Computed values

wurtzite ZnTe (space group P63mc) by HSE06 with spin-orbit coupling where it matters, at 300 K -> density of states effective mass of holes calculated with the HSE06 hybrid functional 0.45 m_0, electron density-of-states effective mass (HSE06) 0.12 m_0
Bi$_3$Se$_2$S$_2$(111) surface (space group C2/m, no. 12) by r2SCAN+rVV10 (remark: perhaps lowered by a distortion) -> surface energy per unit area 0.16 J/m²
Hg$_2$CdSeS$_2$ (space group Imm2, no. 44) by r2SCAN -> clamped-ion permittivity ε$_∞$ computed with the r2SCAN functional 9.99
HfAu(221) surface (space group Pm$\bar{3}$m, no. 221) by PBEsol -> electron work function 3.99 eV
Th$_6$MnHg$_2$ (space group P$\bar{6}$2m, no. 189) by r2SCAN -> G 24 GPa, Young's modulus E 63 GPa
Pt$_2$Cu (space group P$\bar{3}$m1, no. 164) by r2SCAN -> D$_{calc}$ 17.69 g/cc, decomposition energy ΔE$_d$ (compound minus competing phases) 33 meV per atom, cohesive energy per atom 5.21 eV per atom, total density of states (TDOS) at E$_F$ 0.98 per eV per atom
Ni$_2$GeSi (space group P2$_1$/m, no. 11) by r2SCAN, from the optical spectrum -> plasma frequency of the conduction electrons 5.30 eV
Ag$_2$BeGeO$_4$ (space group Pc, no. 7) by r2SCAN -> D$_{calc}$ 6.32 g/cc, decomposition energy ΔE$_d$ (compound minus competing phases) 24 meV per atom, cohesive energy per atom 4.57 eV per atom
Rh2O3(II)-type alumina by HSE06 -> calculated smallest valence-to-conduction band separation at the same k-point 7.57 eV, D$_{calc}$ 4.09 g/cc, decomposition energy ΔE$_d$ (compound minus competing phases) 101 meV per atom; vs experiment: Al2O3 (R-3c): band gap 9.6 eV (XPS valence edge plus core-level electron energy loss onset); Al2O3 (phase not stated): density 3.98 g/cm³
La$_4$Bi$_3$ (space group I$\bar{4}$3d, no. 220) by r2SCAN+rVV10 -> magnetization M 0.37 Bohr magnetons per atom
Li2PbGeO4 (space group I-42m) by r2SCAN -> G 27 GPa, Young's modulus E 73 GPa
ZrTa$_3$C$_4$ (space group Cmmm, no. 65), spin-orbit: if heavy by Eliashberg theory (on r2SCAN's linear response, with PBEsol's spin-orbit correction) -> ξ$_{clean}$ (r²SCAN, incl. spin-orbit coupling correction, if any) 79 nm, r2SCAN pairing gap variation over the Fermi surface, with spin-orbit correction if any 35 %, λ × mean-squared phonon energy from r2SCAN (SOC correction included, if any) 1231 meV²